{"compound": "Ga3CuNd3", "space_group": "C2/m", "method": "DFT-r2SCAN", "mean atomic volume [Å3/atom]": 23.8}
{"compound": "Ga2InS4", "space_group": "Fd-3m", "method": "DFT-r2SCAN", "mean atomic volume [Å3/atom]": 20.8}
{"compound": "GaTa3N4", "space_group": "Pm-3m", "method": "DFT-r2SCAN", "mean atomic volume [Å3/atom]": 10.6}
{"compound": "scandium(III) phosphate (ScPO4)", "space_group": "Cmcm", "method": "r2SCAN+U", "mean atomic volume [Å3/atom]": 11.8, "experiment": "ScPO4 (I41/amd): volume 10.50 Å³/atom (diffraction)"}
{"compound": "GaCoMn", "space_group": "P-3m1", "system": "nonmagnetic calculation", "method": "DFT-r2SCAN", "mean atomic volume [Å3/atom]": 11.2}
{"compound": "BaIn3Sn2", "space_group": "P-3m1", "method": "r2SCAN+rVV10", "mean atomic volume [Å3/atom]": 29.4}
{"compound": "W5Li7O16", "space_group": "Cm", "method": "DFT-r2SCAN", "mean atomic volume [Å3/atom]": 10.6}
{"compound": "inverse perovskite InSc3N", "method": "DFT-r2SCAN", "mean atomic volume [Å3/atom]": 17.7, "experiment": "volume 17.60 Å³/atom (diffraction)"}
{"compound": "NaCdAs", "space_group": "Pnma", "method": "DFT-r2SCAN", "mean atomic volume [Å3/atom]": 22.6, "experiment": "volume 22.71 Å³/atom (diffraction)"}
{"compound": "CoPd2Te2", "space_group": "Ibam", "method": "r2SCAN+rVV10", "mean atomic volume [Å3/atom]": 18.0}
{"compound": "MnMoV4", "space_group": "P4/mmm", "method": "DFT-r2SCAN", "mean atomic volume [Å3/atom]": 13.4}
{"compound": "Bi3O3S", "space_group": "R-3", "method": "DFT-r2SCAN", "mean atomic volume [Å3/atom]": 20.2}